Calculated properties

[r²SCAN-L] TiSnS2Se2 (Cm, no. 8): DOS near E_F (about ±0.4 eV) = 0.217 states/eV per atom
[BEEF-vdW] VMoAs4 (Cm, no. 8), (0 1 0) surface, 4.9 Å film: DOS near E_F (about ±0.2 eV) = 0.694 states/eV per atom
[MS-B86bl] BaIrSnGe (P4/nmm), (100) surface, 10.5 Å film: WF = 2.68 eV
[HSE06] AgCrTiS4 (P2/m, no. 10): computed largest eigenvalue gap in the neighborhood of the Fermi level = 0.897 eV, computed HOMO-LUMO energy gap ΔE_HL = 0.897 eV, maximum spin magnetic moment on a single atom = 2.921 μB
[r2SCAN] InBi3Te4 (I4/mmm, no. 139), (1 0 0) surface, 12.8 Å film (remark: doubtful): DOS near E_F (about ±0.2 eV) = 0.470 states/eV per atom
[PBEsol] PdSnSe2, (11-20) slab, about 8 Å thick (on the ordered crystal's own axes): computed band-gap energy = 0.00 eV
[MACE-MPA-0 (machine-learned potential)] AuCu2Zn (I-4m2, no. 119): G_H = 36.96 GPa, polycrystalline Young's modulus (Hill) = 101.0 GPa, c11 = 151.3 GPa, c12 = 116.4 GPa, c13 = 111.6 GPa, c33 = 151.9 GPa
[HSE06] orthorhombic platinum silicide: mean atomic volume = 14.9 Å³/atom; vs experiment: volume = 14.79 Å³/atom (diffraction)
[r²SCAN+rVV10] Co3Cu (P-6m2), Pd substituting for Cu, 12.5% Pd: DOS near E_F (about ±0.4 eV) = 0.716 states/eV per atom, spin polarization near E_F = -63.85 %, total spin moment per cell = 42.65 μB, maximum spin magnetic moment on a single atom = 1.919 μB
[r2SCAN] FeCu3O6 (Cmmm, no. 65), F substituting for O (F_O) (4-fold site), 1 in 18 (remark: not the ground state; doubtful): energy of substitution = -2.32 eV
[HISS] Rh4Pt5Zn (P4/mmm, no. 123), (1 0 1) surface, 5.4 Å film: WF = 5.09 eV
[PBEsol] LaPt2PdSi2 (P-3m1, no. 164), (10-10) surface, 10.9 Å film: WF = 4.59 eV